DFT results

iron nickel boride FeNiB2 (#26) | SevenNet-l3i5 (machine-learned potential) | volume: 8.1 Å³ per atom
titanium tin telluride TiSnTe4 (#10), +1% axial strain in the [010] direction | r2SCAN+D3(BJ)-ATM | volume: 30.7 Å³ per atom
KGeSbBr2 (#187), P = 1.5 GPa | PET-MAD-S 1.6 (machine-learned potential) | volume: 33.7 Å³ per atom
hafnium zirconium titanium oxide HfZr2TiO8 (#82), (001) plane strained biaxially by +2% | r²SCAN | volume: 11.3 Å³ per atom
GeO2 (#56) | MACE-MPA-0 (machine-learned potential) | volume: 16.6 Å³ per atom; vs experiment: GeO2 (P42/mnm): volume 9.22 Å³/atom (diffraction)
intermetallic Zn2Bi (#191) | GGA-PBE | volume: 22.0 Å³ per atom
SnGe7 (Amm2) | r²SCAN | volume: 24.4 Å³ per atom
Ga4PAs3 (#38) | GGA-PBEsol | volume: 22.0 Å³ per atom